| formula | symmetry | system | theory | remark | result | experiment |
|---|---|---|---|---|---|---|
| monoclinic Cd2Hg2S3Te | Pm | neutral Cd_Hg (next to 3 S and 1 Te), 32 atoms per supercell, pure elements as reference | HSE | doubtful: it includes the strain energy of another functional's geometry | formation energy E_f -1.0 eV | - |
| triclinic Br5ClCsInPb | P1 | - | SevenNet-l3i5 (machine-learned potential) | - | volume per atom 44 Å³ per atom | - |
| Au6InSb | P-6m2 | - | HSE | - | volume per atom 19 Å³ per atom | - |
| VCr2Mn3 | P4/mmm | (101) surface, 8.0 Å film | r²SCAN | - | work function Φ 4.1 eV | - |
| tetragonal MgSiTe4Tl2 | I-42m | (100) surface plane, d_slab = 8.3 Å | TM | - | E_vac − E_CBM 4.4 eV | - |
| tetragonal BaGe2PdRh | I-4m2 | neutral H_i, calculated in a cell of 25 atoms | GGA-PBEsol | - | N(E) within ~0.4 eV of EF 0.586 states/eV per atom | - |
| monoclinic AsIn6N5 | Cm | neutral As_N (site 2 of 3), 36 atoms per supercell, pure elements as reference | OFR2 | doubtful: it includes the strain energy of another functional's geometry | formation energy E_f 1.0 eV | - |
| tetragonal BN4Zr5 | I4/m | neutral Vac_N, calculated in a cell of 30 atoms | GGA-PBEsol | - | N(E) within ~0.4 eV of EF 0.288 states/eV per atom | - |
| tetragonal Ag2BaY | P4/mmm | (110) surface plane, d_slab = 10.6 Å | PET-OMAD-S (machine-learned potential) | - | surface formation energy 0.6 J/m² | - |
| monoclinic Ga3In2PSb4 | Cm | neutral Vac_Sb (next to 3 Ga and 1 In), 30 atoms per supercell, pure elements as reference | PET-OMat-S+D3(BJ) (machine-learned potential) | - | formation energy E_f 1.9 eV | - |
| tetragonal Cu2GeMgSe4 | I-42m | (100) surface plane, d_slab = 14.3 Å | GGA-PBEsol | - | surface formation energy 0.8 J/m² | - |
| gamma-CuTi-type AgTi | - | - | AM05 | - | N(E) within ~0.4 eV of EF 0.590 states/eV per atom | - |
| Cd3SnS2Te2 | Pmm2 | - | PET-OMat-S (machine-learned potential) | - | volume per atom 26 Å³ per atom | - |
| tetragonal zinc indium selenide (ZnIn2Se4) | P-42m | neutral Vac_Zn, calculated in a cell of 28 atoms | r²SCAN | - | calculated widest gap in the density of states around EF 0.679 eV; calculated energy separation between the highest filled and lowest empty states 0.679 eV | undoped ZnIn2Se4 (defect chalcopyrite, I-4): band gap = 1.82 eV (photoelectric) |
| Rh2O3(II)-type diiron trioxide | - | Sn_Fe, substitution level 1/16 | r2SCAN+rVV10 | doubtful: the moment doesn't fit the electron count, so bands are partly filled on this k-mesh | calculated energy separation between the highest filled and lowest empty states 0.000 eV | - |
| cubic Co4NiTi | F-43m | - | GGA-PBEsol | - | magnetization M 0.9 μB/atom | - |
| trigonal Li2Se2Sr | P-3m1 | - | SG4 | - | bulk modulus B0 39 GPa | - |
| monoclinic Cs2PbTe2 | C2/c | I_Te, substitution level 1/12 | r²SCAN | - | energy of substitution -0.3 eV | - |
| monoclinic Cu5Mg | C2/m | (110) surface plane, d_slab = 10.0 Å | PET-MAD-S 1.6 (machine-learned potential) | - | surface formation energy 1.7 J/m² | - |
| monoclinic Ga2SSeTe | Cc | - | MACE-MPA-0+D3(BJ) (machine-learned potential) | - | isotropic shear modulus μ (Hill approximation) 21.19 GPa; modulus of elasticity (Hill average) 53.08 GPa; Hill-averaged Poisson ratio 0.253; longitudinal acoustic velocity (polycrystalline average) 3.639 km/s; speed of sound (shear waves, polycrystal) 2.094 km/s; elastic-constant Debye temperature TD 233.8 K | - |
| tetragonal AlSn2Y | P4/mmm | neutral Al_i, 32 atoms per supercell, pure elements as reference | r²SCAN | doubtful | formation energy E_f 1.4 eV | - |
| orthorhombic Nb2Sn3 | Cmce | (110) surface plane, d_slab = 11.2 Å | rev-vdW-DF2 | - | work function Φ 4.5 eV | - |
| tetragonal AgI2Tl | I4/mcm | - | GGA-PBEsol | - | volume per atom 32 Å³ per atom | volume = 33.30 Å³/atom (diffraction) |
| rhombohedral La2Rh3Zn | R-3m | In_Zn, substitution level 1/4 | r²SCAN | - | energy of substitution 0.0 eV | - |